* InAl2P2As (I-4m2), -4.5% biaxial strain in the (110) plane: PBEsol volume 22 Å³ per atom
* Cu2InAlS4 (I-42m), [001] axis strained uniaxially by -3%: HSE06 volume 20 Å³ per atom
* B2 CoGa (Pm-3m), [001] axis strained uniaxially by -1%: LDA volume 11 Å³ per atom [measured: unstrained CoGa (Pm-3m): volume = 11.92 Å³/atom (diffraction)]
* Rb2PdAs2 (Cmcm): rMS-RPBEl volume 33 Å³ per atom
* Ta2Ni2Sn (Cmmm): PET-OMat-S (machine-learned potential) volume 16 Å³ per atom
* GeBiTe3 (R-3): PET-OMat-S+D3(BJ) (machine-learned potential) volume 32 Å³ per atom
* Ti2CSb (P63/mmc): HSE06 volume 15 Å³ per atom
* SrNbO3 (I4/mcm): PBEsol volume 13 Å³ per atom [measured: SrNbO3 (Pnma): volume = 13.07 Å³/atom (diffraction)]
* Ca2LaAlN (P4/mmm): PET-MAD-S 1.6 (machine-learned potential) volume 24 Å³ per atom
* Hf3TiRh2 (P4mm), -0.75% (001) biaxial strain: HSE06 volume 18 Å³ per atom
* Tl2PbBr2I2 (C2/m): PBEsol volume 37 Å³ per atom
* Ba2LaTaO6 (R-3), +2.4% (10-10) biaxial strain: r²SCAN volume 16 Å³ per atom
* LaMg2Si2 (I4/mmm): SevenNet-l3i5 (machine-learned potential) volume 22 Å³ per atom
* Pd2In3 (P-3m1), +1.2% uniaxial strain along [0001]: r²SCAN+SOC volume 20 Å³ per atom
* SrPbCu2O2S2 (P3m1): rVV10 volume 19 Å³ per atom
* zinc silicofluoride (R-3): PBEsol volume 11 Å³ per atom
* CaWO4 (I41/amd): PET-OMAD-S (machine-learned potential) volume 15 Å³ per atom [measured: CaWO4 (I41/a): volume = 13.03 Å³/atom (diffraction)]
* BaLaZn3In (P3m1): vdW-DF2 volume 30 Å³ per atom
* Zn5Se4Te (I-4m2), +2% biaxial strain in the (100) plane: HSEsol volume 24 Å³ per atom
* AgCuCdSnSeS3 (P1): r²SCAN volume 24 Å³ per atom
* Ta2Hf2GeSi (P4mm): optPBE-vdW volume 18 Å³ per atom
* MgCd2ZnTe4 (R3m): SevenNet-l3i5+D3(BJ) (machine-learned potential) volume 33 Å³ per atom
* Zr4N3 (Cmmm): PET-OMAD-S (machine-learned potential) volume 14 Å³ per atom
* ZrMoS4 (Pmmn): HSE06+D3(BJ) volume 19 Å³ per atom
* Hf3S2Se3Te (Cm): r²SCAN+D3(BJ) volume 25 Å³ per atom
* SnGe (Pmma), external pressure of 6 GPa: GFN1-xTB (tight binding) volume 26 Å³ per atom
* NbMo5 (P2/m): r²SCAN volume 16 Å³ per atom
* TlInBi2S4 (R-3m), 2 + 2 superlattice: PET-OMat-S (machine-learned potential) volume 27 Å³ per atom
* TaPt (P4/nmm), -1.5% biaxial strain in the (100) plane: HSE06 volume 16 Å³ per atom
* La6P4SeS (C2/m): SevenNet-0 (machine-learned potential) volume 28 Å³ per atom
* MoWAl (I4mm): r²SCAN+SOC volume 15 Å³ per atom
* BaZnSi3 (I4mm): PBEsol volume 20 Å³ per atom